Calculated properties

PBEsol gives tetragonal U2SiGeO8 (space group No. 82) a largest spin moment on one atom of 1.659 μB. rev-vdW-DF2 predicts that a (100)-oriented surface of tetragonal Pt7SnSb2 (space group No. 139) (4.0 Å film) has a density of states within about 0.2 eV of the Fermi level of 0.570 states/eV per atom. PBEsol predicts that a (100) film of Au5Cu (about 10 Å thick, with Li for the outermost Au) has a calculated band gap of 0.00 eV. MEAM (force field) gives trigonal MnFe4Co (space group No. 156) a volume of 11.7 Å³ per atom. SevenNet-0 (machine-learned potential) gives Pd substituting for Ni in YNi4Zn8 (space group C2/m) (1 in 8) a substitution energy of -0.53 eV. PBEsol predicts that a Bi-on-vanadium substitution (Bi_{V}) in orthorhombic TiVO4 (space group No. 26) (1 in 4) has a density of states within about 0.4 eV of the Fermi level of 0.184 states/eV per atom, a spin polarisation near the Fermi level of 38.53 %, a net spin moment of the cell of 1.996 μB and a largest spin moment on one atom of 0.623 μB. BEEF-vdW predicts that a Cl-on-Se substitution (Cl_{Se}) (site 1 of 5) in trigonal Zn6Se5Te (space group No. 156) (20% Cl) has a calculated gap between filled and empty levels of 0.000 eV. rVV10 predicts that a sheet of Fe2Ga2S5 (space group P63/mmc) (1 layer) (remark: not the ground state; doubtful: the cells may differ in a second way, such as a distortion that only some of them made, so their differences needn't come from the stated change) has a density of states within about 0.2 eV of the Fermi level of 0.846 states/eV per atom. r2SCAN predicts that a (110)-oriented surface of tetragonal Pd8Sn (space group No. 139) (5.9 Å film) has a work function of 4.90 eV. PET-OMat-S (machine-learned potential) gives tetragonal DyRuAsO (space group No. 129) a volume of 16.5 Å³ per atom. Experimentally, DyRuAsO (P4/nmm) has a volume of 16.20 Å³/atom (295 K, diffraction). r2SCAN gives a Cu-on-Au substitution (Cu_{Au}) in hexagonal Ti3Co2Au3 (space group No. 189) (1 in 9) a substitution energy of 0.49 eV. r2SCAN gives V substituting for In in Nb3In (space group Pm-3n) (12.5% V) a density of states within about 0.4 eV of the Fermi level of 1.134 states/eV per atom. HSE06 gives a neutral Nb vacancy (V_{Nb}) (next to 3 Nb and 5 Ru) in trigonal Nb2Ru (space group No. 164) (54-atom cell) a density of states within about 0.4 eV of the Fermi level of 0.440 states/eV per atom. HSE06 predicts that a neutral Zr vacancy (V_{Zr}) (13-fold site) in tetragonal Zr2Nb (space group No. 129) (24-atom cell) has a density of states within about 0.4 eV of the Fermi level of 1.094 states/eV per atom. r2SCAN gives a neutral Co vacancy (V_{Co}) in trigonal CoNiCu2 (space group No. 156) (36-atom cell) a density of states within about 0.4 eV of the Fermi level of 0.697 states/eV per atom, a spin polarisation near the Fermi level of -59.33 %, a net spin moment of the cell of 21.21 μB and a largest spin moment on one atom of 2.029 μB. PBEsol predicts that tetragonal Ba2Se3 (space group No. 109) (remark: doubtful: it relaxed to a cell whose proportions differ from the given one's by over 8%) has a calculated widest gap near the Fermi level of 0.581 eV and a calculated gap between filled and empty levels of 0.581 eV.